Computed values

Compound & Space group & Case & experiment & Theory & Remark & Result \\
\hline
rock-salt GeSe & Fm-3m & - & - & DFT (PBE) & - & shear modulus (Hill average) 43.86 GPa; Young's modulus (Hill average) 104.8 GPa; elastic constant C11 157.3 GPa; elastic constant C12 7.31 GPa; elastic constant C44 30.16 GPa \\
AlInN2 & No. 156 & on the lattice of ScAlN2 & - & DFT (PBE) & - & shear modulus (Hill average) 66.68 GPa; Young's modulus (Hill average) 179.1 GPa; elastic constant C11 280.2 GPa; elastic constant C12 136.8 GPa; elastic constant C13 142.2 GPa \\
AlInCdO4 & No. 160 & - & - & MACE-MPA-0 (machine-learned potential) & - & shear modulus (Hill average) 42.13 GPa; Young's modulus (Hill average) 115.1 GPa; elastic constant C11 198.5 GPa; elastic constant C12 103.5 GPa; elastic constant C13 107.8 GPa; elastic constant C33 273.1 GPa \\
CuInO & No. 67 & - & - & DFT (PBEsol) & doubtful: it relaxed to a cell whose proportions differ from the given one's by over 8% & shear modulus (Hill average) 6.92 GPa; Young's modulus (Hill average) 19.82 GPa; Poisson's ratio (Hill average) 0.432; longitudinal speed of sound in a polycrystal 2.945 km/s; transverse speed of sound in a polycrystal 1.018 km/s; elastic Debye temperature 136.4 K \\
PbHfBa2O6 & No. 123 & - & - & SevenNet-l3i5 (machine-learned potential) & - & shear modulus (Hill average) 77.14 GPa; Young's modulus (Hill average) 192.3 GPa; Poisson's ratio (Hill average) 0.247; longitudinal speed of sound in a polycrystal 5.342 km/s; transverse speed of sound in a polycrystal 3.098 km/s; elastic Debye temperature 409.4 K \\
SiMoO5 & No. 38 & - & - & PET-OMAD-S (machine-learned potential) & - & shear modulus (Hill average) 84.85 GPa; Young's modulus (Hill average) 225.5 GPa \\
SnSi5Ge6 & No. 8 & - & - & PET-OMAD-S (machine-learned potential) & - & shear modulus (Hill average) 39.51 GPa; Young's modulus (Hill average) 99.97 GPa \\
MnLi2Sn & Fm-3m & - & - & PET-OMat-S (machine-learned potential) & - & shear modulus (Hill average) 19.45 GPa; Young's modulus (Hill average) 50.12 GPa; elastic constant C11 42.81 GPa; elastic constant C12 37.85 GPa; elastic constant C44 53.50 GPa; Poisson's ratio (Hill average) 0.288 \\
Pt6FeMn & No. 123 & - & - & PET-OMat-S (machine-learned potential) & - & shear modulus (Hill average) 77.49 GPa; Young's modulus (Hill average) 205.2 GPa; elastic constant C11 263.0 GPa; elastic constant C12 160.9 GPa; elastic constant C13 159.2 GPa; elastic constant C33 262.2 GPa \\
rutile hafnium dioxide & No. 136 & - & HfO2 (P21/c): shear modulus = 109.2 GPa (powder, sonic resonance at room temperature); HfO2 (monoclinic, P21/c): Young's modulus = 246 GPa (ceramic, 298 K) & DFT (PBE) & - & shear modulus (Hill average) 106.4 GPa; Young's modulus (Hill average) 274.3 GPa; elastic constant C11 269.2 GPa; elastic constant C12 189.8 GPa; elastic constant C13 146.1 GPa \\
Zr2CN & No. 123 & - & - & MACE-MPA-0 (machine-learned potential) & - & shear modulus (Hill average) 179.7 GPa; Young's modulus (Hill average) 437.0 GPa; elastic constant C11 496.3 GPa; elastic constant C12 152.0 GPa; elastic constant C13 121.9 GPa; elastic constant C33 520.5 GPa \\
Sn2Al2CeLa & No. 187 & - & - & PET-OMat-S (machine-learned potential) & - & shear modulus (Hill average) 32.72 GPa; Young's modulus (Hill average) 82.24 GPa; elastic constant C11 108.7 GPa; elastic constant C12 48.19 GPa; elastic constant C13 39.40 GPa; elastic constant C33 61.20 GPa \\
ZnCdCu2O4 & No. 123 & - & - & SevenNet-l3i5 (machine-learned potential) & - & shear modulus (Hill average) 47.64 GPa; Young's modulus (Hill average) 130.0 GPa; elastic constant C11 198.9 GPa; elastic constant C12 140.8 GPa; elastic constant C13 130.8 GPa; elastic constant C33 233.2 GPa \\
PtSnS2Se2 & No. 156 & - & - & rVV10 & - & shear modulus (Hill average) 22.12 GPa; Young's modulus (Hill average) 56.83 GPa; elastic constant C11 132.3 GPa; elastic constant C12 43.70 GPa; elastic constant C13 26.95 GPa; elastic constant C33 33.72 GPa \\
GaCo4AuS8 & No. 216 & - & - & PET-OMat-S (machine-learned potential) & - & shear modulus (Hill average) 53.10 GPa; Young's modulus (Hill average) 136.8 GPa; elastic constant C11 169.9 GPa; elastic constant C12 76.69 GPa; elastic constant C44 57.92 GPa; Poisson's ratio (Hill average) 0.288 \\
SnGe4 & No. 160 & - & - & GFN1-xTB (tight binding) & - & shear modulus (Hill average) 26.92 GPa; Young's modulus (Hill average) 71.10 GPa; Poisson's ratio (Hill average) 0.321; Vickers hardness (empirical estimate) 4.065 GPa; longitudinal speed of sound in a polycrystal 4.404 km/s; transverse speed of sound in a polycrystal 2.263 km/s \\
HgCd3STe3 & No. 46 & - & - & MACE-MPA-0 (machine-learned potential) & - & shear modulus (Hill average) 13.23 GPa; Young's modulus (Hill average) 35.36 GPa; highest zone-centre vibration of the computed cell 232.4 cm⁻¹; energy relative to the R3m order 0.882 meV/atom; Poisson's ratio (Hill average) 0.336; longitudinal speed of sound in a polycrystal 3.030 km/s \\
Cu & Fm-3m & - & shear modulus = 48 GPa (fcc), Young's modulus = 129.8 GPa (298 K, OFHC grade), C11 = 168.4 GPa (single crystal, 300 K), C12 = 121 GPa (single crystal, 300 K), C44 = 75.3 GPa (fcc), Poisson's ratio = 0.33 (polycrystal, cast) & CHGNet 0.3.0 (machine-learned potential) & - & shear modulus (Hill average) 31.10 GPa; Young's modulus (Hill average) 87.96 GPa; elastic constant C11 188.7 GPa; elastic constant C12 161.9 GPa; elastic constant C44 53.97 GPa; Poisson's ratio (Hill average) 0.414 \\
AgCoAl2 & R3m & - & - & EAM (force field) & - & shear modulus (Hill average) 41.77 GPa; Young's modulus (Hill average) 111.7 GPa; elastic constant C11 185.4 GPa; elastic constant C12 91.50 GPa; elastic constant C13 77.71 GPa; elastic constant C33 168.2 GPa \\
ZnMgO2 & No. 31 & - & - & WC & - & shear modulus (Hill average) 27.59 GPa; Young's modulus (Hill average) 76.36 GPa \\
LuY3Si6N8O6 & No. 8 & - & - & MACE-MPA-0 (machine-learned potential) & - & shear modulus (Hill average) 92.04 GPa; Young's modulus (Hill average) 233.4 GPa; Poisson's ratio (Hill average) 0.268; longitudinal speed of sound in a polycrystal 7.805 km/s; transverse speed of sound in a polycrystal 4.395 km/s; elastic Debye temperature 638.0 K \\
Ga2AgLi & No. 225 & - & - & MACE-MPA-0 (machine-learned potential) & - & shear modulus (Hill average) 9.01 GPa; Young's modulus (Hill average) 25.58 GPa; elastic constant C11 53.73 GPa; elastic constant C12 53.11 GPa; elastic constant C44 28.54 GPa; Poisson's ratio (Hill average) 0.420 \\
Mo4HfZrN6 & No. 164 & - & - & SevenNet-0 (machine-learned potential) & - & shear modulus (Hill average) 109.7 GPa; Young's modulus (Hill average) 299.3 GPa; elastic constant C11 456.7 GPa; elastic constant C12 261.0 GPa; elastic constant C13 301.0 GPa; elastic constant C33 794.6 GPa \\
Ni3IrGe2Si2 & No. 6 & - & - & MACE-MPA-0 (machine-learned potential) & - & shear modulus (Hill average) 68.70 GPa; Young's modulus (Hill average) 180.4 GPa \\
In6Cu4K & No. 187 & - & - & PET-OMAD-S (machine-learned potential) & - & shear modulus (Hill average) 24.69 GPa; Young's modulus (Hill average) 64.50 GPa; elastic constant C11 85.75 GPa; elastic constant C12 40.96 GPa; elastic constant C13 41.00 GPa; elastic constant C33 82.48 GPa \\
AlYN2 & No. 156 & - & - & SevenNet-l3i5+D3(BJ) (machine-learned potential) & - & shear modulus (Hill average) 40.56 GPa; Young's modulus (Hill average) 110.8 GPa; elastic constant C11 203.1 GPa; elastic constant C12 88.39 GPa; elastic constant C13 106.7 GPa; elastic constant C33 244.7 GPa \\
cubic lead hafnium oxide & No. 221 & - & - & PET-MAD-S 1.6 (machine-learned potential) & - & shear modulus (Hill average) 87.60 GPa; Young's modulus (Hill average) 225.7 GPa; elastic constant C11 337.7 GPa; elastic constant C12 97.24 GPa; elastic constant C44 70.71 GPa \\
Cd7SSe2Te4 & No. 8 & - & - & Stillinger-Weber (force field) & - & shear modulus (Hill average) 24.62 GPa; Young's modulus (Hill average) 63.02 GPa; Poisson's ratio (Hill average) 0.280; longitudinal speed of sound in a polycrystal 3.743 km/s; transverse speed of sound in a polycrystal 2.070 km/s; elastic Debye temperature 219.3 K \\
TiSiC2 & R3m & - & - & DFT (PBEsol) & - & shear modulus (Hill average) 63.98 GPa; Young's modulus (Hill average) 172.5 GPa; elastic constant C11 349.2 GPa; elastic constant C12 113.5 GPa; elastic constant C13 102.2 GPa \\
Ga3InSb4 & No. 38 & - & - & DFT (r2SCAN) & - & shear modulus (Hill average) 29.55 GPa; Young's modulus (Hill average) 73.92 GPa; Poisson's ratio (Hill average) 0.251; Vickers hardness (empirical estimate) 4.462 GPa; longitudinal speed of sound in a polycrystal 4.007 km/s; transverse speed of sound in a polycrystal 2.311 km/s \\
lithium selenogallate (LiGaSe2) & No. 160 & - & - & PET-OMAD-S (machine-learned potential) & - & shear modulus (Hill average) 15.30 GPa; Young's modulus (Hill average) 40.15 GPa; Poisson's ratio (Hill average) 0.312; longitudinal speed of sound in a polycrystal 3.631 km/s; transverse speed of sound in a polycrystal 1.896 km/s; elastic Debye temperature 222.4 K \\
Sn2Cu3Ag3 & No. 25 & - & - & PET-OMat-S (machine-learned potential) & - & shear modulus (Hill average) 16.89 GPa; Young's modulus (Hill average) 47.53 GPa; Poisson's ratio (Hill average) 0.407; longitudinal speed of sound in a polycrystal 3.438 km/s; transverse speed of sound in a polycrystal 1.361 km/s; elastic Debye temperature 178.2 K \\